orthorhombic HfPdSi in Pnma ((001) plane strained biaxially by -3%) was studied in DFT (PBEsol), where its V/N equals 15.2 Å^3/atom. In experiments on unstrained HfPdSi (Pnma), the volume is 16.05 Å³/atom (diffraction).
Within DFT (PBEsol), Ti5Pt3Ni2Ge5 in C2 (at 10 GPa) is found to have a V/N of 15.4 Å^3/atom.
Within r2SCAN+SOC, trigonal PbRu2S6 in P-31m is found to have a V/N of 18.8 Å^3/atom.
Within PET-OMAD-S (machine-learned potential), tetragonal TaV5Rh2 in P-4m2 is found to have a V/N of 13.8 Å^3/atom.
Within DFT (LDA), orthorhombic RhCu2 in Cmcm is found to have a V/N of 11.9 Å^3/atom.
Within DFT (r2SCAN), tetragonal Y4Co3Pt in P4/mmm (remark: doubtful) is found to have a V/N of 20.0 Å^3/atom.
orthorhombic ordered Si1.5Ge0.5C in C222 (at 6 gigapascals) was studied in DFT (r2SCAN), where its V/N equals 12.8 Å^3/atom.
Ta6GaAl in P-6m2 was studied in MACE-MPA-0 (machine-learned potential), where its V/N equals 17.4 Å^3/atom.
Within DFT (r2SCAN), rhombohedral Sr2CuGa in R3m is found to have a V/N of 33.6 Å^3/atom.
Within DFT (PBEsol), tetragonal Lu2SnO in P4/nmm ([110] axis strained uniaxially by +3%) is found to have a V/N of 20.5 Å^3/atom.
monoclinic CaTiP2O8 in C2/m was studied in SevenNet-l3i5 (machine-learned potential), where its V/N equals 12.7 Å^3/atom.
Within DFT (PBEsol), orthorhombic ordered HgS0.25Se0.75 in Pmm2 is found to have a V/N of 27.9 Å^3/atom.
Within optB88-vdW, tetragonal C in I4/mmm is found to have a V/N of 7.3 Å^3/atom. Experimentally, C (Fd-3m) has a volume of 5.67 Å³/atom (283 K, diffraction).
orthorhombic Ru3Ir in Pmm2 was studied in DFT (PBEsol), where its V/N equals 13.5 Å^3/atom.
In3S4 in Fd-3m (-1% biaxial strain in the (001) plane) was studied in DFT (PBEsol), where its V/N equals 23.6 Å^3/atom. In experiments on unstrained In3S4 (Fd-3m), the volume is 22.02 Å³/atom (diffraction).
SrSnOSe2 in P212121 was studied in MACE-MPA-0 (machine-learned potential), where its V/N equals 27.3 Å^3/atom.
Within r2SCAN+D4, monoclinic Al5Ga3Sb4As4 in Cm is found to have a V/N of 26.2 Å^3/atom.
rhombohedral NbMo in R-3m was studied in DFT (r2SCAN), where its V/N equals 17.2 Å^3/atom.
Within hybrid DFT (HSE06), Sr2ScO3F in P4/nmm is found to have a V/N of 15.2 Å^3/atom.
monoclinic LaCO in C2/m was studied in optPBE-vdW, where its V/N equals 17.5 Å^3/atom.
monoclinic CdHgZn8Se6Te4 in C2 was studied in DFT (PBEsol), where its V/N equals 25.6 Å^3/atom.
UGa in Cmmm (started as Cmmm) was studied in hybrid DFT (HSE06) (remark: doubtful), where its V/N equals 20.1 Å^3/atom. Experiment gives UGa (Cmcm) a volume of 21.03 Å³/atom (diffraction).
tetragonal Ir5Pd in P4/mmm was studied in DFT (PBEsol), where its V/N equals 14.2 Å^3/atom.
Within hybrid DFT (HSE06), tetragonal Sc5Co4Sb in P4/mmm (remark: doubtful: it relaxed to a cell whose proportions differ from the given one's by over 8%) is found to have a V/N of 17.9 Å^3/atom.
Within PET-OMAD-S+D3(BJ) (machine-learned potential), monoclinic C12H4Br4O2 in P21/c (at 2 gigapascals) is found to have a V/N of 12.3 Å^3/atom. Experimentally, C12H4Br4O2 (P21/c) at ambient pressure has a volume of 14.55 Å³/atom (100 K, diffraction).
trigonal MgCuZn4O6 in P3 was studied in DFT (PBEsol), where its V/N equals 11.8 Å^3/atom.
Within MACE-MPA-0 (machine-learned potential), CaMgO2 in Pmmn is found to have a V/N of 11.9 Å^3/atom.
Within MACE-MPA-0 (machine-learned potential), tetragonal HfNbF6 in P4/mmm (ordering with P4/mmm symmetry, 67% of pairs unlike) is found to have a V/N of 18.8 Å^3/atom.
tetragonal ThPb in P4/mmm was studied in DFT (PBEsol), where its V/N equals 28.9 Å^3/atom. When ThPb (I41/amd) is measured, the volume is 29.15 Å³/atom (diffraction).
tetragonal Ta2Ga in I4/mmm was studied in LAK, where its V/N equals 17.7 Å^3/atom.
Within DFT (PBEsol), hexagonal Fe2Si in P-62m is found to have a V/N of 11.2 Å^3/atom.
orthorhombic Ba3ZrTi2O9 in Amm2 (at 6 gigapascals) was studied in PET-OMAD-S (machine-learned potential), where its V/N equals 12.8 Å^3/atom.